Simulation summary

TiO2 (Fd-3m) | r2SCAN meta-GGA | mean atomic volume 12.2 A^3/atom [measured: TiO2 (P42/mnm): volume = 10.41 Å³/atom (diffraction)]
Ba24RhSb5I30 (C2/m), (001) surface | r2SCAN meta-GGA | specific surface energy 0.12 J/m2
TiMn2Co4Sb3 (P42/nmc) | r2SCAN meta-GGA (remark: the magnetic order is undecided) | maximum magnetic moment on an individual atom 3.64 Bohr magnetons | Js 0.71 T | magnitude of the spin polarisation P at the Fermi energy 55 % | energy by which FM order is favored over the best competing order 2 meV per magnetic atom
Ir2PtGe7 (I4/mmm), (111) surface | r2SCAN meta-GGA | E_vac − EF 4.52 eV
CdZnIn4Se8 (F-43m) | r2SCAN+rVV10 | mean atomic volume 25.5 A^3/atom
CdZn2BeTe4 (I-42m) | HSE06 hybrid DFT | computed Eg^dir 2.52 eV
CaCrO3 (Pnma) | r2SCAN+U | computed bandgap energy 0.64 eV
CuMg2AlS4 (Pmn2_1), (120) surface | r2SCAN meta-GGA | specific surface energy 0.58 J/m2
Ta36InSi17C18 (R3m), (01-12) surface | r2SCAN meta-GGA | specific surface energy 2.39 J/m2
Ni2Pt5O12 (P2/m) | r2SCAN+U | magnetization M 0.00 μ_B/atom
KNaHfGeO5 (P2_1) | a fit to the RPA's screening (on r2SCAN's bands) | inverse screening length μ 1.36 Å⁻¹
KCoGa4 (Pmma) | r2SCAN+rVV10 | magnetization M 0.00 μ_B/atom
wurtzite-stannite Ag2HgSnS4 | r2SCAN+rVV10 | mean atomic volume 24.3 A^3/atom
CaAl2SiO6 (P21/c) | r2SCAN meta-GGA | D_calc 3.43 g/cm3 | decomposition energy (negative if stable) 24 meV atom⁻¹ | crystal binding energy relative to isolated atoms 6.38 eV atom⁻¹ [measured: CaAl2SiO6 (diopside type, C2/c): density = 3.435 g/cm³ (298 K, X-ray)]
AuSc15Ge8Se32 (C2/m) | r2SCAN+rVV10 | formation enthalpy -1.29 eV atom⁻¹
Li2H4TeO6 (C2/m), scheme: MBD-FI, parts: layers | HSE06+MBD-FI (on r2SCAN+D4's structures) (remark: unreliable with an alkali metal) | interlayer binding energy (HSE06+MBD-FI) 87.4 meV Å⁻²
PbCoMnF6 (P312), (11-20) surface | r2SCAN meta-GGA | specific surface energy 0.47 J/m2
K3HgInS4 (P2_12_12_1) | r2SCAN meta-GGA | mean atomic volume 29.0 A^3/atom
Zr4TiC2N3 (C2/m) | r2SCAN meta-GGA | D_calc 6.64 g/cm3 | decomposition energy (negative if stable) 51 meV atom⁻¹ | crystal binding energy relative to isolated atoms 7.27 eV atom⁻¹ | D(EF) 0.30 per eV per atom
La4Si4O13 (P21) | r2SCAN meta-GGA | modulus of rigidity 47 GPa | Young's modulus 123 GPa
Ba4Sn3O10 (Cmce) | r2SCAN meta-GGA | formation enthalpy -2.45 eV atom⁻¹
Ni8Ir18Sn (Immm) | r2SCAN meta-GGA | mean atomic volume 13.4 A^3/atom
Ca4Ti3O10 (P2_1/c), (41-1) surface | r2SCAN meta-GGA | specific surface energy 1.21 J/m2
Sr2CuSiI (P6_3/mmc) | r2SCAN+rVV10 | mean atomic volume 28.5 A^3/atom
K2TlIn9Ga6O24 (P-3m1) | r2SCAN meta-GGA | computed bandgap energy 1.68 eV
La3InAs3 (P4/nmm) | r2SCAN meta-GGA | mean atomic volume 29.3 A^3/atom
BAs3O6 (P-1) | HSE06 hybrid DFT | mean atomic volume 19.1 A^3/atom
Li2CaLuMgAlN4 (P2_1/m) | r2SCAN meta-GGA | D_calc 4.87 g/cm3 | decomposition energy (negative if stable) 54 meV atom⁻¹ | crystal binding energy relative to isolated atoms 4.61 eV atom⁻¹
TaNbO5 (Cc), (11-1) surface | r2SCAN+rVV10 | specific surface energy 1.32 J/m2
Sm2Te3 (Pnma) | r2SCAN meta-GGA | incompressibility 54 GPa
LaY7O12 (C2/c) | r2SCAN meta-GGA | D_calc 5.16 g/cm3 | decomposition energy (negative if stable) 13 meV atom⁻¹ | crystal binding energy relative to isolated atoms 7.18 eV atom⁻¹
BaZn7Pd8F48 (R-3) | r2SCAN0 | computed bandgap energy 4.99 eV